Calculated properties

r²SCAN run on LaMg2NbN4 (space group Pnma) finished: bulk modulus = 101 GPa
r²SCAN run on MgBe2V2O8 (space group P-3, No. 147) finished: bulk modulus = 117 GPa
r2SCAN+U+rVV10 run on CaTiCl6 (space group P321, No. 150) finished: bulk modulus = 24 GPa
r²SCAN run on AgSi2As3 (space group Imm2) finished: bulk modulus = 72 GPa
r2SCAN+rVV10 run on WO2 (space group P63/mmc, No. 194) finished: bulk modulus = 119 GPa
r²SCAN run on HfTeO5 (space group C2/c, No. 15) finished: bulk modulus = 211 GPa
r²SCAN run on DyMg2Rh3 (space group I4/mmm, No. 139) finished: bulk modulus = 123 GPa
r²SCAN run on In3GaN4 (space group I-42m, No. 121) finished: bulk modulus = 152 GPa
r²SCAN run on LaBiO2Se (space group Cmcm) finished: bulk modulus = 80 GPa
r2SCAN+rVV10 run on YBiTe (space group P3m1, No. 156) finished: bulk modulus = 32 GPa
PBEsol run on FeRh3Ga4 (space group Im-3m, No. 229) finished: bulk modulus = 211 GPa
r²SCAN run on rock-salt YTe finished: bulk modulus = 66 GPa [experimental value: bulk modulus 67 GPa (powder, high-pressure energy-dispersive XRD)]
r²SCAN run on CaGaC3 (space group P6/mmm, No. 191) finished: bulk modulus = 116 GPa
r²SCAN run on YAgZnTe3 (space group R3m, No. 160) finished: bulk modulus = 47 GPa
r2SCAN+U run on Cs5NiO4 (space group Pbca, No. 61) finished: bulk modulus = 14 GPa
PBEsol run on Sc2Hg2O (space group Fd-3m, No. 227) finished: bulk modulus = 89 GPa
r2SCAN+U+rVV10 run on Rb2Ni3O7 (space group P-1, No. 2) finished: bulk modulus = 86 GPa
r²SCAN run on MgB2C (space group Amm2) finished: bulk modulus = 161 GPa
r²SCAN run on Ba7Th(BO3)6 (space group R-3, No. 148) finished: bulk modulus = 40 GPa
r²SCAN run on In (space group P63/mmc) finished: bulk modulus = 42 GPa [experimental value: In (I4/mmm): bulk modulus 42 GPa]
r2SCAN+rVV10 run on RbNaAl2Te4 (space group P4/mcc) finished: bulk modulus = 24 GPa
r²SCAN run on HfAl2 (space group Fd-3m, No. 227) finished: bulk modulus = 128 GPa
r²SCAN run on SrHo2PtO5 (space group P4/mbm, No. 127) finished: bulk modulus = 154 GPa
r²SCAN run on AlSBr (space group P213, No. 198) finished: bulk modulus = 8 GPa